Simulation summary

Crystal  Space group  System  Functional  Calculated electronic band gap [eV]  experimental value
intermetallic ZrHfCu2  Pmma  at 4 GPa  PBE+SOC  0.00  -
Ti5W3C4  R3m  +1% biaxial strain in the (0001) plane, other dimensions held  DFT-PBEsol  0.00  -
Mg2HfGeO6  R3  -  hybrid DFT (HSE06)  5.48  -
Bi2AlN3  P-3m1  at 3 GPa  DFT (LDA)  0.00  -
Ti4VC2N3  R3m  -  DFT (r2SCAN)  0.00  -
cubic double perovskite Sr2ZnMoO6  -  at 7.5 GPa  HSE06@PBE  4.02  Sr2ZnMoO6 (I4/m) at ambient pressure: band gap 2.7 eV (powder, diffuse reflectance)
CdMgSSe  P3m1  -  DFT-PBE  1.35  -
Ni4GeSi  P-6m2  -  DFT-PBE  0.00  -
Ba2InSbS5  Cmc21  -  DFT-PBEsol  1.06  -
hafnium titanium iridium silicide Hf2Ti5IrSi8  Pm  +3.6% biaxial strain in the (010) plane, other dimensions held  DFT-PBEsol  0.00  -
LaOBiSe2  P4/nmm  -  HSE03  1.08  -
LiCrS2  C2/m  -  hybrid DFT (HSE06)  2.11  -
zirconium niobium nitride Zr2NbN3  P-3m1  -1% biaxial strain in the (0001) plane  DFT-PBEsol  0.00  -
monoclinic In2Ge2O7  -  -1.6% uniaxial strain along [100]  rev-vdW-DF2  1.79  unstrained In2Ge2O7 (C2/m): band gap 4.43 eV
zirconium ruthenium nitride ZrRuN2  R-3m  +2.4% shear strain between [0001] and [1-100]  HSE06@PBE  1.64  -
Cd4SSeTe2  Pm  +1% uniaxial strain along [010]  hybrid DFT (HSE06)  0.67  -
VW2N3  R32  R32 order with 67% unlike pairs  DFT-PBE  0.00  -
potassium yttrium tin oxide KYSn2O6  P4/mmm  -  DFT (LDA)  1.45  -
TlGaSSe  -  sheet  PW91  1.41  -
tetragonal SiS2  I-42d  -  DFT (r2SCAN)  3.53  -
LaAlTa2S8  Cm  -3% biaxial strain in the (001) plane, other dimensions held  HSE06@PBE  1.73  -
SrTiO3  R3m  -  revPBE  2.17  SrTiO3 (cubic perovskite, Pm-3m): band gap 3.25 eV
rock-salt LiCl  Fm-3m  at 6 GPa  hybrid DFT (HSE06)  8.61  LiCl (rock salt, Fm-3m) at ambient pressure: band gap 9.4 eV (mostly low-temperature values)
strontium manganese rhenium antimonide Sr2MnReSb4  I-4m2  on the lattice of Sr2MnReBi4  DFT (LDA)  0.00  -
CaMgNH  I41md  -  GW (G0W0@PBE)  2.59  -
tetragonal perovskite BaTiO3  -  +1% uniaxial strain along [001], other dimensions held  DFT-PBE  1.81  unstrained BaTiO3 (P4mm): band gap 3.25 eV
3C-SiC  F-43m  -1.5% biaxial strain in the (111) plane  GLLB-SC  2.39  unstrained SiC (3C, F-43m): band gap 2.36 eV (298 K)
cubic perovskite SrCoO3  Pm-3m  -2.4% biaxial strain in the (001) plane  DFT-PBE  0.00  -
orthorhombic BaCl2  Pnma  +0.75% biaxial strain in the (100) plane  HSE06@PBE  6.37  -
magnesium zinc oxide Mg3Zn5O8  Pm  Pm order with 46% unlike pairs  HSE06@PBE  3.35  -
magnesium zinc oxide MgZnO2  R3m  +1.5% biaxial strain in the (0001) plane  HSE06@PBE  3.29  Mg0.5Zn0.5O (alloy): band gap 4.5 eV (film)
TiSiO4  P2  -2.4% uniaxial strain along [010]  hybrid DFT (HSE06)  5.34  -